* Au₃InSn₃ (R3̄): r2SCAN meta-GGA calculated density 10.07 g/cc, mean nearest-neighbour distance 2.783 angstrom, lattice parameter along the a axis 8.091 angstrom, unit-cell parameter c 18.53 angstrom, average distance from the In site to its 9 nearest neighbors 3.084 angstrom
* TaMoIr₂Co₄ (Amm2): GGA-PBEsol compression modulus 305 GPa
* MgCd₃S₃Se (Fmm2): SCAN+rVV10 (remark: doubtful: it includes the strain energy of another functional's geometry) formation energy -0.91 eV/atom
* Sc₂InN (R3̄m), +1% [0001] uniaxial strain: MN15-L DOS near E_F (about ±0.2 eV) 0.477 states/eV per atom, mean Fermi speed 4.937 10⁵ m/s
* HgInSbSe (R3m): GGA-PBEsol calculated density 6.704 g/cc, mean nearest-neighbour distance 2.683 angstrom, lattice parameter along the a axis 4.513 angstrom, average distance from the Hg site to its 4 nearest neighbors 2.758 angstrom
* TiSi2-type titanium digermanide, -3% [010] uniaxial strain: r2SCAN meta-GGA average volume per atom 15.4 Å³/atom [measured: unstrained TiGe2 (Fddd): volume = 15.97 Å³/atom (diffraction)]
* Mg₃HgZnS₅ (R3m), +0.5% (112̄0) biaxial strain: GGA-PBEsol E_strain 0.300 meV/atom, average of the two in-plane principal stresses (tension taken as positive) 0.481 GPa
* Ti2MoNi (Fm-3m): HSE06 hybrid DFT DOS near E_F (about ±0.2 eV) 0.318 states/eV per atom, mean Fermi speed 5.322 10⁵ m/s
* VTiTaSi₃ (Imm2): PET-OMat-S (machine-learned potential) formation energy -0.17 eV/atom
* Pb₃Cd₃S₂Te₄ (P4mm): r2SCAN meta-GGA DOS near E_F (about ±0.4 eV) 0.195 states/eV per atom
* Au₇Cu (I4/mmm): EAM (force field) average volume per atom 16.4 Å³/atom
* In₂Al₄N₃Sb₃ (P3m1): HSE06 hybrid DFT DOS near E_F (about ±0.4 eV) 0.273 states/eV per atom
* Cd₂As₃I (C2/c), +1% (010) biaxial strain: GGA-PBEsol CBM effective mass 0.25 m0
* YScAu₂Cd₂ (P4/mmm), -3% (110) biaxial strain: SevenNet-0 (machine-learned potential) E_strain 17.71 meV/atom, average of the two in-plane principal stresses (tension taken as positive) -4.785 GPa
* VSn3Se8 (P-3m1), -2.25% biaxial strain in the (0001) plane: rev-vdW-DF2 out-of-plane strain normal to (0001) 2.492 %
* Y₃NbO₇ (Cmcm), +1.6% (001) biaxial strain: GGA-PBEsol average volume per atom 13.1 Å³/atom
* RbMg₄Bi₃ (P4/mmm): r2SCAN meta-GGA CBM effective mass 0.38 m0
* Sn₄GeTe₅ (R3̄m): r2SCAN0 computed band gap 0.76 eV
* InSeBr (P3m1): rev-vdW-DF2 average volume per atom 28.5 Å³/atom
* C₁₂F₈N₄O₂ (C2/m): r2SCAN+D3(BJ) formation energy -0.53 eV/atom
* PbTiH₄ (R3̄m): MACE-MPA-0 (machine-learned potential) formation energy 0.05 eV/atom
* AgSn₂InTe₄ (P2/m), +3% (100) biaxial strain, out-of-plane dimension fixed: rMS-RPBEl DOS near E_F (about ±0.2 eV) 0.415 states/eV per atom
* PdPtSe₂O₆ (P1̄), -1% [001] uniaxial strain: r2SCAN+rVV10 computed band gap 1.23 eV
* C2H6O6 (P21/c): optPBE-vdW (remark: doubtful: it relaxed to a cell whose proportions differ from the given one's by over 8%) computed min. direct gap 3.373 eV